SrB4O7 in Pmn2_1, no. 31 was studied in an estimate of Ce³⁺'s light (PBEsol ΔSCF and a learned potential's force constants), where its estimated Stokes shift of Ce³⁺ equals 0.24 eV and its estimated width of each of Ce³⁺'s two emission bands at 300 K equals 213 meV. RbLuO2 in R-3m was studied in an estimate of Ce³⁺'s light (r²SCAN+U ΔSCF and a learned potential's force constants), where its estimated Stokes shift of Ce³⁺ equals 0.32 eV and its estimated width of each of Ce³⁺'s two emission bands at 300 K equals 245 meV.